DFT results

At the PBEsol level, rock-salt indium(II) telluride (pressurized to 6 GPa) shows a volume of 27 Å3/atom. Experiment gives InTe (Fm-3m) at ambient pressure a volume of 29.22 Å³/atom (diffraction).
According to PBEsol, Cs2AgInCl6 double perovskite (space group Fm-3m) (on the lattice of Cs2AgBiCl6) has an average nearest-neighbour interatomic distance of 2.830 Å and a ⟨d⟩ from the In site to its 6 NNs of 2.569 Å.
According to PBEsol, HfTiC2 (space group P4/mmm) has an E_f of -0.9 eV atom⁻¹.
According to MACE-MPA-0 (machine-learned potential), RuIr (space group P4/mmm) has a C44 of 293.7 GPa, a Hill-averaged Poisson ratio of 0.238, a longitudinal sound velocity v_l (polycrystalline) of 6.496 km s⁻¹, a transverse acoustic velocity v_T in polycrystalline form of 3.811 km s⁻¹ and a Debye temperature from elastic constants of 519.4 K.
According to WC, LiBGeSe4 (space group I-4) (remark: doubtful) has a hole effective mass (harmonic mean over directions) of 0.690 m_e.
At the PET-MAD-S 1.6 (machine-learned potential) level, SnSi5 (space group I-4m2) (+1.5% biaxial strain parallel to (001)) shows a volume of 23 Å3/atom.
At the PBEsol level, wurtzite CdSe (space group P63mc) (-2% biaxial strain in the (0001) plane) shows a lattice parameter a of 4.221 Å, a c-axis lattice parameter of 7.160 Å, a mass per unit volume of 5.754 g/cm^3, an average nearest-neighbour interatomic distance of 2.616 Å, a shortest center-to-vertex distance in the Cd coordination polyhedron of 2.616 Å and a distance from cadmium to the furthest atom in its first coordination sphere of 2.629 Å. As measured, unstrained CdSe (hexagonal, P63mc) has a density of 5.67 g/cm³. As measured, unstrained CdSe (wurtzite, P63mc) has a = 4.309 Å (table headed low temperature).
At the PET-OMAD-S (machine-learned potential) level, zircon-type lutetium(III) phosphate (space group I4_1/amd) shows a C44 of 51.40 GPa, a Hill-averaged Poisson ratio of 0.253, a longitudinal sound velocity v_l (polycrystalline) of 5.708 km s⁻¹, a transverse acoustic velocity v_T in polycrystalline form of 3.282 km s⁻¹ and a Debye temperature from elastic constants of 477.9 K. As measured, it has a C44 of 84.6 GPa (Brillouin scattering), a Poisson's ratio of 0.31 (Hill average of elastic constants measured by Brillouin scattering), a longitudinal speed of sound of 6.396 km/s (single crystal, Hill average of earlier measured single-crystal elastic constants), a transverse speed of sound of 3.35 km/s (as a Hill average, from the elastic constants) and a Debye temperature of 495.1 K (single crystal, from elastic constants).
According to HSE06@PBE, Rb2IF (space group P4/mmm) has a calculated band gap E_g of 5.2 eV.
At the PET-OMAD-S (machine-learned potential) level, tetragonal lead(II) titanate (space group P4mm) (pressurized to 5 GPa) shows a C44 of 62.33 GPa, a Hill-averaged Poisson ratio of 0.295, a longitudinal sound velocity v_l (polycrystalline) of 5.255 km s⁻¹, a transverse acoustic velocity v_T in polycrystalline form of 2.836 km s⁻¹ and a Debye temperature from elastic constants of 412.6 K. In the lab, PbTiO3 (P4mm) at ambient pressure shows a C44 of 65.1 GPa (Brillouin scattering). In the lab, PbTiO3 (perovskite, P4mm) at ambient pressure shows a Poisson's ratio of 0.2 (ceramic, approximate). In the lab, PbTiO3 (P4mm) at ambient pressure shows a Debye temperature of 337 K (polycrystal, calorimetric, specific heat).
According to r2SCAN, Ti2Ag (space group I4/mmm) has a mean density of states in a window of roughly ±0.2 eV centred on E_F of 0.590 states/eV per atom, an average Fermi velocity of 3.816 10⁵ m/s, a polarization-averaged intraband plasma energy of 3.955 eV, an unscreened plasma energy in the basal plane of 3.668 eV, a Drude plasma frequency for light polarized along c of 4.475 eV and an orientation-averaged ρλ product of 14.76 10⁻¹⁶ Ω m².
At the PBEsol level, MgPbSe2 (space group R-3m) (in the unit cell of PbCdSe2) shows a calculated band gap E_g of 0.7 eV.